DFT results

PET-MAD-S 1.6 (machine-learned potential) predicts that In₆NSb₃As₂ in No. 8 has an atomic volume of 28.7 Å3/atom.

r2SCAN predicts that LaTiPt₂Zn in No. 119 has an atomic volume of 19.8 Å3/atom.

PBEsol predicts that BaIrGa₂ in No. 194 has an atomic volume of 23.0 Å3/atom.

PBEsol gives HfZrSn2S8 in I-4m2 an atomic volume of 23.2 Å3/atom.

PBEsol+D3(BJ) predicts that AuAlSe₂ in No. 12 has an atomic volume of 22.0 Å3/atom.

PET-OMat-S (machine-learned potential) gives MgFe₃O₅ in No. 63 (remark: not the ground state) an atomic volume of 10.3 Å3/atom.

EAM (force field) predicts that Co2Pt4Ni3 in C2/m has an atomic volume of 12.5 Å3/atom.

PBEsol predicts that W₂Mo₂RuRhCo₁₀ in No. 44 has an atomic volume of 11.6 Å3/atom.

PBEsol+D3(BJ) predicts that LuTeH in No. 187 has an atomic volume of 16.8 Å3/atom.

r2SCAN predicts that W₂O₃ in No. 167 has an atomic volume of 10.7 Å3/atom.

PET-OMAD-S (machine-learned potential) gives foordite (SnNb₂O₆) an atomic volume of 12.9 Å3/atom. In the lab, it shows a volume of 12.87 Å³/atom (diffraction).

PBEsol predicts that Sr₂Pd₂Ga in No. 15 has an atomic volume of 23.3 Å3/atom.